At the r²SCAN level, the lithium zirconium nitride Li2ZrN2 [P-3m1] shows a crystal density of 4.37 g/cm^3, a formation energy with respect to competing phases of -114 meV atom⁻¹ and a cohesion energy of 5.00 eV/atom. At the HSE06 level, ZrCoSiH [P4/nmm] shows a calculated energy band gap of 0.00 eV. At the G0W0 with spin-orbit coupling level, ordered ZnSe0.5S0.5 [P-4m2] shows a calculated energy band gap of 3.05 eV. At the r2SCAN+rVV10 level, a (130) slab of yttrium iridium oxide Y3IrO [Cmcm] shows a specific surface energy of 1.26 J/m^2. At the r²SCAN level, Nb5In2 [C2/m] shows a shear elastic modulus of 54 GPa and a Young's modulus of 145 GPa. According to r²SCAN, the (101) surface of InS [I4/mmm] has a specific surface energy of 0.29 J/m^2. According to r²SCAN, a (001) slab of YSc2SbTe3 [P21/m] (remark: on (001), O next to Y, H to Te and Y) has an activation barrier Ea for dissociative adsorption of H2O(g) calculated with the r2SCAN functional of 0.09 eV. At the HSE06 with spin-orbit coupling level, the bismuth aluminum oxide Bi15AlO24 [P1] shows an offset of the smallest direct gap above the band gap from the HSE06 hybrid functional with spin-orbit interaction of 0.00 eV. According to r2SCAN+rVV10, intermetallic CuBi [Pmma] has a crystal density of 10.42 g/cm^3, a formation energy with respect to competing phases of 80 meV atom⁻¹, a cohesion energy of 3.24 eV/atom and a DOS at the Fermi level of 0.29 per eV per atom. According to r²SCAN, Pa15TiN16 [Im-3m] has a crystal density of 13.12 g/cm^3, a formation energy with respect to competing phases of 39 meV atom⁻¹, a cohesion energy of 7.24 eV/atom and a DOS at the Fermi level of 0.54 per eV per atom. According to r²SCAN, Ba16Al31SbO64 [P1] has a total magnetic moment per atom of 0.00 μ_B/atom. At the r²SCAN level, the tantalum rhodium germanide Ta2Rh5Ge [Pbam] shows a calculated energy band gap of 0.00 eV. According to HSE06+D3, the mercury tin selenide HgSnSe [Cmme] has a V/N of 25.2 Å3/atom. According to DD-r2SCANH with spin-orbit coupling, ZnAl2Se4 [I-4] has a DD-r²SCANH Eg(min. direct) − Eg(fundamental) of 0.00 eV. According to r2SCAN+rVV10, Ag2BiSbSe4 [I-4m2] has an E_form of -0.24 eV/atom. At the RPBE level, a (110) slab of half-Heusler MgAgSb (slab: large) shows an E_ads(H) from RPBE of 0.21 eV. Measurements on BaErAgS3 (C2/m) find a volume of 24.02 Å³/atom (diffraction). According to r²SCAN, the barium erbium silver sulfide BaErAgS3 [C2/m] has a V/N of 24.4 Å3/atom. As measured, CuI (F-43m) has a density of 5.63 g/cm³ (marshite) and a cohesive energy of 2.65 eV per atom. At the r2SCAN+rVV10 level, marshite (CuI) shows a crystal density of 5.91 g/cm^3 and a cohesion energy of 2.96 eV/atom. According to r2SCAN+rVV10, GaAlSb2 [P-4m2] has a bulk elastic modulus of 57 GPa. At the r²SCAN level, a (112) slab of zirconium aluminum germanide ZrAl2Ge [I4/mmm] shows an E_vac − EF of 4.27 eV. According to r²SCAN, a (011) slab of Bi16TiO19(SO3)7 [P1] has a specific surface energy of 0.49 J/m^2. According to r²SCAN, Ba2TiS4 [Pnma] has a total magnetic moment per atom of 0.00 μ_B/atom. According to r²SCAN, Ga2GeS [I-42d] has an electron effective mass in the lightest direction of 0.09 m₀, a maximum directional electron effective mass of 0.10 m₀, a splitting between the lowest and next conduction bands at the conduction band minimum of 0.85 eV, a minimum energy separation to the next conduction band for states near the CBM of 0.76 eV, a magnitude of the exchange splitting of the conduction band edge of 0.00 eV and a smallest principal effective mass of holes of 0.70 m₀. According to HSE06 with spin-orbit coupling, the barium tin oxide Ba3Sn2O7 [I4/mmm] has a calculated energy band gap of 3.54 eV.